Computed values

crystal	symmetry	case	expt.	functional	volume [Å³/atom]
MgHg₂F₆	P3̄1m	-	-	r²SCAN	14
graphite (C)	P63/mmc	+1.5% uniaxial strain along [1-100]	unstrained C (P63/mmc): volume = 8.82 Å³/atom (diffraction)	DFT-LDA	8